We ran HSE06 on a selenium substitutional on tellurium in Ag3VTe4 [P-43m] (site fraction 1/16) and found that its calculated widest band gap in the vicinity of the Fermi level is 1.272 eV and its calculated energy gap between occupied and unoccupied states is 1.272 eV.
When an antimony substitutional on bismuth in Cs2AuBi [Cmcm] (site fraction 1/8) is calculated with HSE06, the calculated widest band gap in the vicinity of the Fermi level is 1.383 eV and the calculated energy gap between occupied and unoccupied states is 1.383 eV.
We ran HSE03 on a neutral antimony monovacancy in Rb3K2AgSb2 [R-3m] (32-site supercell) and found that its calculated widest band gap in the vicinity of the Fermi level is 0.903 eV, its total magnetic moment per cell is 1 μ_B and its largest single-site spin moment (m_max) is 0.040 μ_B.
We ran MS-B86bl on a nickel substitutional on bismuth in eulytine (Bi4Si3O12) (site fraction 1/8) (remark: doubtful: the moment doesn't fit the electron count, so bands are partly filled on this k-mesh) and found that its calculated widest band gap in the vicinity of the Fermi level is 2.367 eV and its calculated energy gap between occupied and unoccupied states is 0.000 eV. As measured, undoped Bi4Si3O12 (I-43d) has an optical gap of 4.35 eV (single crystal, transmission cut-off wavelength).